First-principles data

[HSE] Al3Ca3Ge2O14Ta (P321, no. 150): calculated minimum direct energy gap = 6.13 eV, calculated fundamental gap including spin–orbit effects = 6.03 eV, volumetric mass density = 4.42 g/cm^3, decomposition energy ΔE_d (compound minus competing phases) = 26 meV atom⁻¹
[HSE] Br6Cl26Mg15Os (C2/m, no. 12): calculated minimum direct energy gap = 3.76 eV, calculated fundamental gap including spin–orbit effects = 3.47 eV
[HSE] IrO6Y3 (R-3, no. 148): calculated minimum direct energy gap = 3.92 eV, calculated fundamental gap including spin–orbit effects = 3.74 eV, volumetric mass density = 6.75 g/cm^3, decomposition energy ΔE_d (compound minus competing phases) = 40 meV atom⁻¹
[r²SCAN] KLaO7V2 (Cmcm, no. 63), spin polarization neglected: calculated minimum direct energy gap = 3.55 eV
[HSE] Mo3S31W13 (R3m, no. 160): calculated minimum direct energy gap = 0.96 eV
[HSE] GeSi7 (P-43m, no. 215): calculated minimum direct energy gap = 0.94 eV, calculated fundamental gap including spin–orbit effects = 0.91 eV
[HSE] BeCaO2 (I-42d, no. 122): calculated minimum direct energy gap = 6.74 eV
[HSE] Ba2CdTe3 (Pnma, no. 62): calculated minimum direct energy gap = 2.16 eV, calculated fundamental gap including spin–orbit effects = 1.90 eV
[PBE0] Al3F11 (P21/c, no. 14): calculated minimum direct energy gap = 8.25 eV, volumetric mass density = 3.13 g/cm^3, decomposition energy ΔE_d (compound minus competing phases) = 20 meV atom⁻¹
[HSE] Cl6Cu2Re (P21/c, no. 14): calculated minimum direct energy gap = 2.24 eV, calculated fundamental gap including spin–orbit effects = 2.11 eV
[HSE] Cu2PbS4Si (P3121, no. 152): calculated minimum direct energy gap = 2.64 eV, calculated fundamental gap including spin–orbit effects = 1.50 eV, volumetric mass density = 4.99 g/cm^3, decomposition energy ΔE_d (compound minus competing phases) = -14 meV atom⁻¹; vs experiment: Cu2PbS4Si (α, trigonal): band gap = 1.69 eV, density = 5.0664 g/cm³ (calculated from X-ray cell)
[HSE] 2H-CrS2: calculated minimum direct energy gap = 1.13 eV
[HSE06+D3] BiCuF8 (P-1, no. 2), spin polarization neglected: calculated minimum direct energy gap = 3.09 eV, volumetric mass density = 4.99 g/cm^3
[HSE] β-As2Te3 (R-3m, no. 166): calculated minimum direct energy gap = 0.60 eV; vs experiment: As2Te3 (monoclinic, C2/m): band gap = 1.0 eV (0 K)
[r²SCANh] N4Si2W (P63/mmc, no. 194): calculated minimum direct energy gap = 3.03 eV, calculated fundamental gap including spin–orbit effects = 2.57 eV, volumetric mass density = 6.75 g/cm^3, decomposition energy ΔE_d (compound minus competing phases) = -79 meV atom⁻¹
[HSE] BeSiAs2 (Pna21): calculated minimum direct energy gap = 1.75 eV, calculated fundamental gap including spin–orbit effects = 1.42 eV, volumetric mass density = 4.11 g/cm^3, decomposition energy ΔE_d (compound minus competing phases) = 12 meV atom⁻¹
[HSE] P2Sr3 (Ia-3, no. 206): calculated minimum direct energy gap = 2.05 eV
[HSE] AuB5Na2O9 (P212121, no. 19): calculated minimum direct energy gap = 4.80 eV
[r²SCAN] BTe (C2/m, no. 12): calculated minimum direct energy gap = 2.04 eV, calculated fundamental gap including spin–orbit effects = 1.73 eV
[HSE] Ba3F11Ta (Cmc21, no. 36): calculated minimum direct energy gap = 6.89 eV
[r²SCANh] Li4O22PoTa7 (R-3, no. 148): calculated minimum direct energy gap = 1.84 eV, calculated fundamental gap including spin–orbit effects = 1.62 eV, volumetric mass density = 7.44 g/cm^3, decomposition energy ΔE_d (compound minus competing phases) = 50 meV atom⁻¹
[HSE] HoAgTi2O6 (Pm) (remark: 4f levels left out): calculated minimum direct energy gap = 2.92 eV, calculated fundamental gap including spin–orbit effects = 2.88 eV
[HSE] AgBeGaTe3 (Cc): calculated minimum direct energy gap = 2.18 eV, calculated fundamental gap including spin–orbit effects = 1.53 eV
[r²SCAN] NaBiS2 (Ccc2): calculated minimum direct energy gap = 1.55 eV; vs experiment: NaBiS2 (alloy, Fm-3m): band gap = 1.4 eV (nanostructure, optical absorption)
[r²SCAN+rVV10] Al2As4GeZn (I-42m, no. 121): calculated minimum direct energy gap = 1.42 eV
[HSE] B3F3N3Sb (P1, no. 1): calculated minimum direct energy gap = 4.88 eV, calculated fundamental gap including spin–orbit effects = 4.26 eV
[HSE] As2Cd2S2Sr3 (R-3m, no. 166): calculated minimum direct energy gap = 1.79 eV
[r²SCANh] Ba2O7Ra2 (Pmma, no. 51): calculated minimum direct energy gap = 3.87 eV, volumetric mass density = 6.69 g/cm^3, decomposition energy ΔE_d (compound minus competing phases) = 21 meV atom⁻¹
[HSE] Cs2NaSiSe (P-42m): calculated minimum direct energy gap = 2.18 eV, calculated fundamental gap including spin–orbit effects = 1.91 eV
[HSE] MgAs2O6 (P-31m): calculated minimum direct energy gap = 5.61 eV, calculated fundamental gap including spin–orbit effects = 5.47 eV, volumetric mass density = 5.02 g/cm^3, decomposition energy ΔE_d (compound minus competing phases) = -38 meV atom⁻¹
[HSE] Ba4OSb2 (Pnma, no. 62): calculated minimum direct energy gap = 1.80 eV
[r²SCAN] Ba2IrTaO6 (Fm-3m): calculated minimum direct energy gap = 1.92 eV, calculated fundamental gap including spin–orbit effects = 1.80 eV